1. AlIn5NP5 (Cm, #8): DFT-r2SCAN avg. NN distance (In) 2.346 Å
2. N3Ti2Y (P-3m1, #164): DFT-PBEsol c33 459.9 GPa, c44 187.7 GPa, νH 0.228, longitudinal sound speed in the polycrystalline material 8.891 km/s, transverse acoustic velocity vT in polycrystalline form 5.278 km/s, θD from the mean sound velocity 790.0 K
3. AgHfSb (P4/nmm, #129): PET-OMat-S (machine-learned potential) (remark: doubtful: it relaxed to a cell whose proportions differ from the given one's by over 8%) volume per atom 22.8 Å^3/atom
4. Mg2SnPbS2Se2 (Cm), +2% uniaxial strain along [001]: WC calculated electronic band gap 0.98 eV
5. EuMnCoP2 (I-4m2): PET-OMat-S (machine-learned potential) (remark: without LO-TO splitting) highest optical phonon frequency at Γ 415 1/cm
6. CuInLa2Si2 (P-6m2, #187): DFT-PBEsol N(E) within ~0.2 eV of EF 0.702 states/eV per atom, isotropic shear modulus μ (Hill approximation) 47.98 GPa, E_VRH 119.7 GPa, c11 162.4 GPa, c12 66.20 GPa, c13 45.69 GPa
7. O11Sb2Ti4 (C2/m, #12): LDA+U calculated electronic band gap 2.18 eV
8. alpha-cristobalite GeO2 (P41212): DFT-r2SCAN calculated electronic band gap 4.20 eV [measured: GeO2 (rutile, P42/mnm): band gap 4.6 eV (single crystal, spectroscopic ellipsometry)]
9. Heusler Co2MnSn: PET-OMat-S (machine-learned potential) (remark: without LO-TO splitting) highest optical phonon frequency at Γ 241 1/cm
10. K6OTe2 (Fm-3m): DFT (LDA) calculated minimum direct band gap 1.406 eV
11. AlCd2LiSe4 (I-4, #82), under an applied pressure of 4 GPa: DFT-PBEsol (remark: without LO-TO splitting) highest optical phonon frequency at Γ 436 1/cm
12. Sr2Cr3As2O2 (I-4m2), -3% biaxial strain in the (001) plane, other dimensions held: DFT-r2SCAN (remark: without LO-TO splitting) highest optical phonon frequency at Γ 578 1/cm
13. AlNaSe4Si (I-4, #82), cell parameters taken from AgAlSiSe4: DFT-HSE06 calculated electronic band gap 3.60 eV
14. B2 caesium iodide, under an applied pressure of 0.5 GPa: DFT (LDA) νH 0.259, longitudinal sound speed in the polycrystalline material 2.579 km/s, transverse acoustic velocity vT in polycrystalline form 1.470 km/s, θD from the mean sound velocity 140.2 K [measured: CsI (CsCl type, Pm-3m) at ambient pressure: Poisson's ratio 0.258 (298 K, Hill average of measured single-crystal constants, ultrasonic pulse), longitudinal speed of sound 2.225 km/s (286 K, Hill average from single-crystal constants, ultrasonic pulse), transverse speed of sound 1.276 km/s (286 K, Hill average of single-crystal elastic constants, ultrasonic pulse); CsI (Pm-3m) at ambient pressure: Debye temperature 102 K]
15. AlHf2N (P63/mmc, #194), cell parameters taken from Ti2AlN: DFT-r2SCAN bulk resistivity at room temperature 14.2 μΩ-cm
16. Sr2Pt2Sn (Immm): DFT-PBEsol (remark: without LO-TO splitting) highest optical phonon frequency at Γ 174 1/cm
17. KYS2 (P-3m1): DFT (LDA) volume per atom 24.4 Å^3/atom [measured: KYS2 (R-3m): volume 25.54 Å³/atom (293 K, diffraction)]
18. BaCuLuSe3 (Cmcm, #63): r2SCAN+D3(BJ) orientationally averaged effective hole mass (harmonic average) 0.492 mₑ
19. ZrF2 (R3m): HSE06+D3 unit-cell parameter a 3.070 Å, cell length c 15.38 Å, density 5.128 g/cm³, mean nearest-neighbor separation 2.238 Å, average distance from Zr to its 6 nearest neighbors 2.238 Å
20. Ba3Nb2O9Sr (P-3m1, #164): AM05 volume per atom 15.7 Å^3/atom [measured: Ba3Nb2O9Sr (P63/mmc): volume 16.33 Å³/atom (diffraction)]
21. Ti2RhPtGa2 (P-6m2): MS-PBEl volume per atom 14.9 Å^3/atom
22. Hf3Zn2In (P4/mmm), -0.5% uniaxial strain along [001]: DFT-HSE06 (remark: without LO-TO splitting) highest optical phonon frequency at Γ 181 1/cm
23. Mg2P4SiSn (I-4, #82): DFT (LDA) calculated electronic band gap 1.55 eV
24. Na2H2ClF3 (Pm): DFT-r2SCAN avg. NN distance (F) 1.113 Å, avg. NN distance (Cl) 1.692 Å